RbGa3(SeO3)2F6 (P63mc): calculated and measured properties

Volume. Measurements give 14.49 Å³/atom (293 K, diffraction). Calculations give 14.56 Å³/atom with DFT (r2SCAN).